According to r²SCAN, monoclinic BeZnCd4S6 (No. 8) has a lattice constant a of 6.895 Å, a lattice constant b of 11.93 Å, a lattice constant c of 6.449 Å, a density of 4.484 g/cm³, a mean distance to the nearest neighbour of 2.316 Å and a β of the conventional cell of 90.03 °.
At the GGA-PBEsol level, tetragonal HfZnAl2 (No. 123) shows a resistivity times mean free path, ρλ (in the basal plane) of 14.68 10⁻¹⁶ Ω m² and a resistivity times mean free path, ρλ (along c) of 13.11 10⁻¹⁶ Ω m².
According to LDA, triclinic CuSeO3 (No. 2) (remark: not the ground state) has a net magnetic moment of 0.20 μB/atom. As measured, CuSeO3 (Pnma) has a saturation moment per atom of 0.14 μB (powder, magnetometry).
At the PBE0 level, monoclinic SrCaBi2B2S8 (No. 8) shows a calculated band gap of 3.48 eV.
At the OFR2 level, tetragonal Ti4TaC4 (No. 87) shows a density of states within about 0.2 eV of the Fermi level of 0.409 states/eV per atom.
According to DD-RSH-CAM, RbCsI2O6 (Pm) has a calculated smallest direct gap of 5.052 eV.
At the r2SCAN+rVV10 level, orthorhombic CaSnPb3S5 (No. 44) (remark: doubtful: the cell and its end members may not have kept one structure) shows an energy of mixing from CaPb4S5 and CaSn4S5 in the Immm structure of 4.164 meV/atom.
At the PET-OMAD-S (machine-learned potential) level, hexagonal FeB (No. 187) shows a volume of 7.9 Å³/atom. Measurements on FeB (Pnma) find a volume of 8.23 Å³/atom (300 K, diffraction).
According to LDA, tetragonal SnTe2 (No. 139) has a density of states within about 0.2 eV of the Fermi level of 0.614 states/eV per atom.
According to rVV10, hexagonal ZrSe2 (No. 186) has a volume of 26.4 Å³/atom.
At the GGA-PBEsol level, rhombohedral Al6Ge5 (No. 167) shows a volume of 19.9 Å³/atom.
At the rVV10 level, rhombohedral Pb2In2STe4 (No. 160) (in the unit cell of Pb2Bi2STe4) (remark: without LO-TO splitting) shows a highest zone-center phonon frequency of 182 cm-1.
At the HSE06+BSE level, triclinic LaTeO3F (No. 2) (remark: doubtful) shows a binding energy of the lowest direct exciton of 1.255 eV, an energy of the lowest bright exciton of 3.858 eV and a refractive index at 589 nm with excitons of 1.913.
According to GGA-PBEsol, InGa6As7 (I-4m2) has a volume of 23.4 Å³/atom.
According to GGA-PBEsol, tetragonal Co2PtNi (No. 139) (ε_biax = -1% in the (100) plane) (remark: without LO-TO splitting) has a highest zone-center phonon frequency of 262 cm-1.
At the GGA-PBEsol level, MgGeAs2O8 (C2/m) shows a volume of 11.4 Å³/atom.
At the BEEF-vdW level, tetragonal TaNi6Ga (No. 123) shows a calculated band gap of 0.00 eV.
According to GGA-PBEsol, tetragonal Ga2AlAs3 (No. 119) (external pressure of 1 GPa) (remark: without LO-TO splitting) has a highest zone-center phonon frequency of 378 cm-1.
At the r2SCAN+SOC level, monoclinic Na2AcYSe4 (No. 10) (remark: doubtful: it includes the strain energy of another functional's geometry) shows a formation energy of -1.98 eV/atom.
According to HSE, orthorhombic Ba2La2NaAgS6 (No. 38) has a volume of 26.9 Å³/atom.
According to MACE-MPA-0 (machine-learned potential), orthorhombic NbRuNiCu (No. 47) has a lowest optical phonon at the zone centre (negative if imaginary) of 139.2 cm⁻¹.
At the HISS level, monoclinic Mg2ZnCdSe4 (No. 8) (ε_biax = +1% in the (010) plane) shows a calculated smallest direct gap of 2.900 eV.
According to HSE, cubic SrCa3Ag (No. 221) (remark: doubtful: it includes the strain energy of another functional's geometry) has a formation energy of -0.04 eV/atom.
According to HSE, trigonal GeTe2 (No. 164) has a density of states within about 0.2 eV of the Fermi level of 0.475 states/eV per atom and a mean Fermi velocity of 11.62 10⁵ m/s.
At the HSE level, tetragonal Ta3TiMo2 (No. 123) shows a formation energy of -0.11 eV/atom.
At the LDA level, V2TiSiC4 (P3m1) (+2.25% uniaxial strain along [0001]) shows a density of states within about 0.2 eV of the Fermi level of 0.564 states/eV per atom, an energy relative to the unstrained cell of 4.387 meV/atom and a uniaxial stress, positive in tension of 5.708 GPa.
At the r²SCAN level, tetragonal Ti8Si5C (No. 82) shows a density of states within about 0.4 eV of the Fermi level of 0.629 states/eV per atom.
At the r²SCAN level, Fr2NbSeCl5 (I4mm) shows a formation energy of -1.81 eV/atom.
According to PET-MAD-S 1.6 (machine-learned potential), trigonal Ca2MgS3 (No. 164) has a shear modulus (Hill average) of 41.94 GPa, a Young's modulus (Hill average) of 103.9 GPa, an elastic constant C11 of 117.1 GPa, an elastic constant C12 of 39.91 GPa, an elastic constant C13 of 40.24 GPa and an elastic constant C33 of 121.2 GPa.
At the rev-vdW-DF2 level, orthorhombic In2Al2P3Sb (No. 25) (remark: doubtful: it includes the strain energy of another functional's geometry) shows a formation energy of -0.29 eV/atom.
At the HSE level, rhombohedral HfV2C2 (No. 166) shows a calculated band gap of 0.00 eV.
According to r²SCAN, orthorhombic CoCuAu8 (No. 65) (remark: not the ground state) has a lowest optical phonon at the zone centre (negative if imaginary) of 35.98 cm⁻¹.